Calculated properties

formula  symmetry  case  method  calculated band gap [eV]  measured
NbOI2  No. 5  2D sheet, 1L nanosheet  HSE06@PBE  1.64  NbOI2 (C2): optical gap 1.74 eV (nanostructure, 100 nm, optical absorption)
zinc-blende TiC  F-43m  -  PBE  0.45  -
Bi2Sb2Se3Te3  Cm  sheet, 1 layer  RPBE+D3  0.95  -
ordered In0.5Al0.5As0.5Sb0.5(11-20) slab  No. 156  8.6 Å thick  PBEsol  1.17  -
Sn2GeSe6  P-31m  sheet, 2 layers  r2SCAN  0.61  -
CdS  -  (110)-oriented slab, thickness ≈ 10 Å, Te substituted for the outermost S  PBEsol  0.88  -
Al3GaO6  R3  -  HSE06@PBE  6.68  Al3GaO6 (alloy, R-3c): band gap 7.88 eV (film, XPS energy-loss onset)
Ti4C3N(11-20) slab  No. 166  4.5 Å thick  PBE  0.00  -
AgBiS2(11-20) slab  No. 166  8.1 Å thick  PBE0@PBE  2.35  bulk AgBiS2 (phase not stated): optical gap 0.9 eV (reflectivity)
cubic perovskite CaSnO3  No. 221  -  HSE06@PBE  3.06  CaSnO3 (orthorhombic perovskite, Pnma): band gap 4.4 eV
ordered K1.5Na1.5SbO4  No. 3  -  HSE06@PBE  3.75  -
NbV3O8  No. 10  -  r2SCAN  0.00  -
rock-salt RbCl(001) slab  No. 225  16.7 Å thick  PBE  4.70  bulk RbCl (rocksalt, Fm-3m): band gap 8.2 eV (80 K, direct, Γ15(3/2)-Γ1 interband threshold, optical absorption)
Al2CO(100) slab  No. 46  7.9 Å thick  HSE06  1.15  -
InGaSbP  I212121  -  PBEsol  0.26  -
AuAg6  R-3  (11-20) surface, 7.6 Å film  PBEsol  0.00  -
WSi2  -  (001)-oriented slab, thickness ≈ 12 Å, Ge substituted for the outermost Si  SCAN  0.00  -
In2AlSb2As  No. 156  -  PBEsol  0.00  -
Cd4Zn2Te3S3  No. 5  -  PBEsol  0.57  -
hexagonal CsCdBr3(10-10) slab  -  13.2 Å thick  PBE0@PBE  4.95  bulk CsCdBr3 (P63/mmc): optical gap 4.1 eV (experimental value quoted from earlier work)
Co2AsI  P-6m2  (11-20) surface, 9.0 Å film  r2SCAN  0.00  -
HfNbC2(110) slab  No. 123  6.9 Å thick  PBE  0.00  -
ordered Sn0.5Ge0.5O2(100) slab  No. 113  9.3 Å thick  PBE  1.51  -
Cs2PdPt2Se4  No. 69  -  r2SCAN  0.99  -